First-principles data

trigonal InGa2As2Sb (P3m1) / PET-MAD-S 1.6 (machine-learned potential) / mean atomic volume 26.7 Å3/atom
GaAlAs2 (Cm) / GFN1-xTB (tight binding) / mean atomic volume 22.8 Å3/atom
hexagonal K2S (potassium sulphide) (P63/mmc) / PBEsol / mean atomic volume 27.7 Å3/atom; vs measured: K2S (Fm-3m): volume = 33.65 Å³/atom (diffraction)
tetragonal FePtNi6 (P4/mmm), (001) in-plane biaxial strain of +4.5% / EAM (force field) / mean atomic volume 11.3 Å3/atom
orthorhombic Sr2TiHfO6 (Amm2) / PBE / mean atomic volume 13.4 Å3/atom
cubic yttrium trihydride, (001) in-plane biaxial strain of -2.4% / PET-OMat-S (machine-learned potential) / mean atomic volume 8.6 Å3/atom; vs measured: unstrained YH3 (P-3c1): volume = 9.57 Å³/atom (diffraction)
ZrTa3Si4 (Pmmm) / PET-OMat-S (machine-learned potential) / mean atomic volume 16.4 Å3/atom
rhombohedral Mg2CdZn5Te8 (R3m) / PET-OMat-S (machine-learned potential) / mean atomic volume 31.6 Å3/atom
monoclinic WTa3STe7 (Pm) / rev-vdW-DF2 / mean atomic volume 25.4 Å3/atom
hexagonal ScMg2Se3F (P-6m2) / PBEsol / mean atomic volume 18.1 Å3/atom
Cs2MnSnTe4 (Fddd), +3.6% uniaxial strain along [010] / BLYP / mean atomic volume 47.3 Å3/atom; vs measured: unstrained Cs2MnSnTe4 (Fddd): volume = 41.67 Å³/atom (diffraction)
cubic ZrS2 (zirconium(IV) sulfide) (Fm-3m) / rev-vdW-DF2 / mean atomic volume 20.2 Å3/atom
tetragonal SnBi2Te4 (I-4m2) / PBE / mean atomic volume 36.1 Å3/atom
trigonal SnSi3 (P-3m1), (10-10) in-plane biaxial strain of -0.5% / GFN1-xTB (tight binding) / mean atomic volume 24.0 Å3/atom
orthorhombic Nb2CSi (Pmc21) / PBEsol / mean atomic volume 13.7 Å3/atom
cubic Ti4Co7Ge6 (Im-3m) / SevenNet-0 (machine-learned potential) / mean atomic volume 13.2 Å3/atom
monoclinic Ge3Si5 (Cm), (100) in-plane biaxial strain of -1.5% / GFN1-xTB (tight binding) / mean atomic volume 23.3 Å3/atom
trigonal InAlSb2 (P3m1), (0001) in-plane biaxial strain of -1.5% / PBEsol / mean atomic volume 30.9 Å3/atom
hexagonal Fe7Ir (P-6m2), under 4 GPa / r2SCAN / mean atomic volume 10.4 Å3/atom
rhombohedral ZnSiN2 (zinc silicon nitride) (R-3m), (0001) in-plane biaxial strain of -2% / SevenNet-l3i5 (machine-learned potential) / mean atomic volume 8.6 Å3/atom
monoclinic TaW3Se5Te3 (Pm), ε_[100] = +1.5%, uniaxial / PBE+D3(BJ) (remark: doubtful: the cell may not be fully relaxed) / mean atomic volume 22.1 Å3/atom
fcc Ca (Fm-3m), at 8 GPa / PBE / mean atomic volume 31.5 Å3/atom; vs measured: Ca (Fm-3m) at ambient pressure: volume = 43.63 Å³/atom (299 K, diffraction)
monoclinic InGaAl2N4 (Cm) / PBEsol / mean atomic volume 11.9 Å3/atom
tetragonal WN (tungsten mononitride) (I4/mmm) / PET-OMAD-S (machine-learned potential) / mean atomic volume 11.5 Å3/atom; vs measured: WN (P-6m2): volume = 10.23 Å³/atom (diffraction)
SmSI-type hafnium nitride chloride, (0001) in-plane biaxial strain of +0.8% / PBE+D3(BJ) / mean atomic volume 17.2 Å3/atom
MoSSe (P-6m2) / GFN1-xTB (tight binding) (remark: doubtful: it relaxed to a cell whose proportions differ from the given one's by over 8%) / mean atomic volume 19.0 Å3/atom
HgZnSe2 (P3m1) / PBEsol / mean atomic volume 25.5 Å3/atom
trigonal Ge3Sn (P-3m1) / PET-MAD-S 1.6 (machine-learned potential) / mean atomic volume 26.1 Å3/atom
tetragonal NiMnSb (I-4m2) / PBEsol (remark: not the ground state) / mean atomic volume 16.6 Å3/atom; vs measured: NiMnSb (F-43m): volume = 17.29 Å³/atom (diffraction)
orthorhombic ZrSi2O6 (C222), under 2 GPa / SevenNet-l3i5 (machine-learned potential) / mean atomic volume 17.2 Å3/atom
rhombohedral Hg2SSe (R-3m) / PBE (remark: doubtful) / mean atomic volume 23.1 Å3/atom
monoclinic As4S3Te3 (C2/m) / rVV10 / mean atomic volume 26.1 Å3/atom